First-principles data

With HSE06, we obtain for ZnCN₂ (I4̄2d, No. 122) (temperature: 300) a HSE06 κ_ph(300 K) along the crystallographic c axis from the Peierls–Boltzmann equation of 8.00 W m-1 K-1.
With HSE06, we obtain for MgInAlS4 (P4122) (temperature: 300) a HSE06 κ_ph(300 K) along the crystallographic c axis from the Peierls–Boltzmann equation of 5.50 W m-1 K-1.
With HSE06+D3, we obtain for InScTe₃ (R3m, No. 160) (temperature: 300) a HSE06 κ_ph(300 K) along the crystallographic c axis from the Peierls–Boltzmann equation of 2.18 W m-1 K-1.
With HSE06, we obtain for VScO₄ (Cmcm, No. 63) (temperature: 300, grain: 20) a HSE06 κ_ph(300 K) along the crystallographic c axis from the Peierls–Boltzmann equation of 10.30 W m-1 K-1.
With HSE06, we obtain for Sc₂O₂Se (P3̄m1, No. 164) (temperature: 300) a HSE06 κ_ph(300 K) along the crystallographic c axis from the Peierls–Boltzmann equation of 10.26 W m-1 K-1.
With HSE06, we obtain for Sn₂Lu₂O₇ (Fd3̄m, No. 227) (temperature: 300) a HSE06 κ_ph(300 K) along the crystallographic c axis from the Peierls–Boltzmann equation of 2.32 W m-1 K-1.
Calculations on BiCa₄I₅ (C2/m, No. 12) (temperature: 300) with HSE06 yield a HSE06 κ_ph(300 K) along the crystallographic c axis from the Peierls–Boltzmann equation of 0.46 W m-1 K-1.
With HSE06, we obtain for Ag₂B₂SeS₃ (C2, No. 5) (temperature: 300) a HSE06 κ_ph(300 K) along the crystallographic c axis from the Peierls–Boltzmann equation of 1.94 W m-1 K-1.
With HSE06+D3, we obtain for GaSiS3 (P-31m) (temperature: 300) a HSE06 κ_ph(300 K) along the crystallographic c axis from the Peierls–Boltzmann equation of 2.47 W m-1 K-1.
Calculations on BiLuTe₃ (R3m, No. 160) (temperature: 300) with HSE06+D3 yield a HSE06 κ_ph(300 K) along the crystallographic c axis from the Peierls–Boltzmann equation of 1.77 W m-1 K-1.
Calculations on Ca2Nb2O7 (P-1) (temperature: 300) with HSE06 yield a HSE06 κ_ph(300 K) along the crystallographic c axis from the Peierls–Boltzmann equation of 2.00 W m-1 K-1.
Calculations on wurtzite GaP (P63mc) (temperature: 300) with HSE06 yield a HSE06 κ_ph(300 K) along the crystallographic c axis from the Peierls–Boltzmann equation of 109.28 W m-1 K-1. Measurements on GaP (F-43m) find a thermal conductivity of 75 W/(m K) (300 K).
With HSE06, we obtain for Pd₃Zn₂O₈ (C2/m, No. 12) (temperature: 300) a HSE06 κ_ph(300 K) along the crystallographic c axis from the Peierls–Boltzmann equation of 16.06 W m-1 K-1.
With HSE06, we obtain for BiP5 (P21) (temperature: 300) a HSE06 κ_ph(300 K) along the crystallographic c axis from the Peierls–Boltzmann equation of 2.90 W m-1 K-1 and a κ_L enhancement of the isotopically pure crystal over natural abundance at 300 K in HSE06 of 0 %.
Calculations on AlBiTeO₆ (P312, No. 149) (temperature: 300) with HSE06 yield a HSE06 κ_ph(300 K) along the crystallographic c axis from the Peierls–Boltzmann equation of 4.84 W m-1 K-1.
Calculations on In₅AgTe₈ (P4̄2m, No. 111) (temperature: 300) with HSE06 yield a HSE06 κ_ph(300 K) along the crystallographic c axis from the Peierls–Boltzmann equation of 1.28 W m-1 K-1. Experimentally, it has a thermal conductivity of 1.08 W/(m K) (polycrystal, 295 K, laser flash).
With HSE06, we obtain for SnCdF₆ (R3̄, No. 148) (temperature: 300) a HSE06 κ_ph(300 K) along the crystallographic c axis from the Peierls–Boltzmann equation of 1.47 W m-1 K-1.
With HSE06, we obtain for SnZnCu₂SeS₃ (Cm, No. 8) (temperature: 300) a HSE06 κ_ph(300 K) along the crystallographic c axis from the Peierls–Boltzmann equation of 7.62 W m-1 K-1.
With HSE06, we obtain for ThAgCsS₃ (Cmcm, No. 63) (temperature: 300) a HSE06 κ_ph(300 K) along the crystallographic c axis from the Peierls–Boltzmann equation of 1.46 W m-1 K-1.
Calculations on orthorhombic perovskite GaLaO₃ (temperature: 300) with HSE06 yield a HSE06 κ_ph(300 K) along the crystallographic c axis from the Peierls–Boltzmann equation of 5.65 W m-1 K-1.
With HSE06, we obtain for CuGeAsS (R3m, No. 160) (temperature: 300) a HSE06 κ_ph(300 K) along the crystallographic c axis from the Peierls–Boltzmann equation of 9.37 W m-1 K-1.
With HSE06, we obtain for Ruddlesden–Popper Zr₂Ba₃O₇ (temperature: 300) a HSE06 κ_ph(300 K) along the crystallographic c axis from the Peierls–Boltzmann equation of 1.87 W m-1 K-1.
Calculations on Cd₇CaO₈ (P6̄m2, No. 187) (temperature: 300) with HSE06 yield a HSE06 κ_ph(300 K) along the crystallographic c axis from the Peierls–Boltzmann equation of 16.94 W m-1 K-1.
Calculations on BeZnTe₂ (P4̄m2, No. 115) (temperature: 300) with HSE06 yield a HSE06 κ_ph(300 K) along the crystallographic c axis from the Peierls–Boltzmann equation of 17.96 W m-1 K-1.
Calculations on chalcopyrite AlAgTe₂ (temperature: 300) with HSE06 yield a HSE06 κ_ph(300 K) along the crystallographic c axis from the Peierls–Boltzmann equation of 1.89 W m-1 K-1.
With HSE06, we obtain for TiMgN₂ (P2/c, No. 13) (temperature: 300) a HSE06 κ_ph(300 K) along the crystallographic c axis from the Peierls–Boltzmann equation of 8.15 W m-1 K-1.
Calculations on BeCd₃S₄ (Pmn2₁, No. 31) (temperature: 300) with HSE06 yield a HSE06 κ_ph(300 K) along the crystallographic c axis from the Peierls–Boltzmann equation of 6.77 W m-1 K-1.
Calculations on foordite (Nb₂SnO₆) (temperature: 300) with HSE06 yield a HSE06 κ_ph(300 K) along the crystallographic c axis from the Peierls–Boltzmann equation of 2.31 W m-1 K-1.
Calculations on chalcopyrite CuGaTe2 (I-42d) (temperature: 300) with HSE06 yield a HSE06 κ_ph(300 K) along the crystallographic c axis from the Peierls–Boltzmann equation of 10.20 W m-1 K-1. In experiments on CuGaTe2 (I-42d), the thermal conductivity is 8 W/(m K) (polycrystal, 295 K, laser flash with Dulong-Petit heat capacity).
With HSE06, we obtain for ZrBa₄O₆ (R3̄c, No. 167) (temperature: 300) a HSE06 κ_ph(300 K) along the crystallographic c axis from the Peierls–Boltzmann equation of 2.38 W m-1 K-1.
With HSE06, we obtain for huntite (CaMg₃C₄O₁₂) (temperature: 300) a HSE06 κ_ph(300 K) along the crystallographic c axis from the Peierls–Boltzmann equation of 4.30 W m-1 K-1.
With HSE06, we obtain for fergusonite NbLaO₄ (temperature: 300) a HSE06 κ_ph(300 K) along the crystallographic c axis from the Peierls–Boltzmann equation of 3.03 W m-1 K-1.